Calculations on GdPdBi (F-43m) with BLYP yield a spin moment of Gd of 6.93 μB.
With AM05, we obtain for GdAgGe (P-62m, hexagonal) a spin moment of Gd of 6.94 μB.
Calculations on barium gadolinium niobate (I4/m, tetragonal) with RPBE yield a spin moment of Gd of 6.79 μB.
With r²SCAN0, we obtain for gadolinium hexaboride (Pm-3m, cubic) a spin moment of Gd of 7.10 μB. In experiments on it, the ordered moment is 6.9 μB (for Gd, by neutron diffraction).
Calculations on Ba₂GdInSe₅ (Cmc2₁, orthorhombic) with BEEF-vdW yield a spin moment of Gd of 6.89 μB.
With revPBE+D3, we obtain for GdAl₂ (Fd-3m, cubic) a spin moment of Gd of 7.17 μB.
Calculations on GdPt2 (Fd-3m) with vdW-DF-cx yield a spin moment of Gd of 6.93 μB.
Calculations on C14 GdRu₂ with optB86b-vdW yield a spin moment of Gd of 6.97 μB and a spin moment of Ru of 0.14 μB.